Computed values

Formula; Space group; expt.; Method; Mean atomic volume [Å3/atom]
Ca₆N₃I₂Cl; P3̄m1; -; DFT-r2SCAN; 21.5
Ca₆AlSb₂; P6̄2m; -; r2SCAN+rVV10; 31.3
Ti₅AgGa₃; P6₃/mcm; -; DFT-r2SCAN; 16.1
α-MnTe; -; volume 24.89 Å³/atom (diffraction); DFT-r2SCAN; 24.5